Simulation summary

Within r²SCAN, CaNi2Si (P63/mmc) is found to have a mean atomic volume of 16.7 Å³/atom. In the lab, it shows a volume of 17.16 Å³/atom (diffraction).